Experiment gives Cr3C2 (orthorhombic, Pnma) a formation enthalpy of -87.8 kJ/mol, or -0.182 eV/atom (298 K).
Q: What does hybrid DFT (HSE06) give for orthorhombic Cr3C2 [Cmcm]?
A: The enthalpy of formation is 0.6 eV atom⁻¹.

Q: What does PBEsol+DMFT give for monoclinic FePt2Mn6 [C2/m] (remark: not the ground state)?
A: The largest persistent d-electron local moment in the paramagnet is 3.730 μB and the maximum instantaneous local moment of a d shell is 3.856 μB.

Task: estimate the DFT-LDA result for orthorhombic Mo3WTe8 [Imm2].
Answer: computed Eg 0.7 eV

Q: What does DFT (r2SCAN) give for trigonal V3NbAl2N2 [P3m1]?
A: The average volume per atom is 12 Å^3/atom.

Task: estimate the SevenNet-l3i5 (machine-learned potential) result for tetragonal V3Cr2 [I4/mmm] (remark: without LO-TO splitting).
Answer: highest Γ-point phonon frequency 263 cm^-1

Q: What does DFT (r2SCAN) give for rhombohedral Ag3TaS3Te [R3m]?
A: The enthalpy of formation is -0.5 eV atom⁻¹.

Q: What does DFT (r2SCAN) give for monoclinic Mn5Au7 [C2/m]?
A: The net magnetic moment μ is 1.8 μB/atom.

Task: estimate the DFT (r2SCAN) result for orthorhombic Ga4Al3N3As4 [Imm2] (+3% biaxial strain in the (010) plane, other dimensions held).
Answer: average nearest-neighbor distance ⟨dNN⟩ 2.227 angstrom, shortest bond length from Ga to its first coordination sphere 2.064 angstrom and d_max from Ga to its first coordination shell 2.425 angstrom

Q: What does DFT (r2SCAN) give for trigonal ScSnIO6 [P312] (remark: doubtful: two programs disagree under PBEsol)?
A: The average nearest-neighbor distance ⟨dNN⟩ is 2.100 angstrom.

Task: estimate the AM05 result for hexagonal NbNi3Ge2 [P63/mmc].
Answer: enthalpy of formation -0.4 eV atom⁻¹

Task: estimate the DFT (PBEsol) result for tetragonal WFeNi6 [P4/mmm] (at 2.5 GPa).
Answer: computed Eg 0.0 eV

Q: What does DFT (PBEsol) give for hexagonal V4NiGaC2 [P-6m2]?
A: The average volume per atom is 11 Å^3/atom.

Q: What does evGW@r2SCAN give for monoclinic SrAuO2 [C2/m] (-1.5% uniaxial strain along [010])?
A: The computed smallest valence-to-conduction band gap at the same k-point is 3.907 eV.

Task: estimate the PET-MAD-S 1.6 (machine-learned potential) result for monoclinic Ca2GeS4 [P21/m] (-2.4% uniaxial strain along [001]).
Answer: strain energy 3.078 meV atom⁻¹ and stress along the uniaxial loading direction (positive for tension) -1.820 GPa

Task: estimate the DFT (PBEsol) result for trigonal TiTa2Mo6 [P-31m].
Answer: N(E) within ~0.2 eV of EF 0.702 states/eV per atom

Experiment gives unstrained Ta2O5 (Amm2) a band gap of 4.0 eV (powder, diffuse reflectance).
Q: What does GW (G₀W₀@r2SCAN) give for B-Ta2O5 [C2/c] (+1.5% uniaxial strain along [100])?
A: The computed smallest valence-to-conduction band gap at the same k-point is 4.785 eV.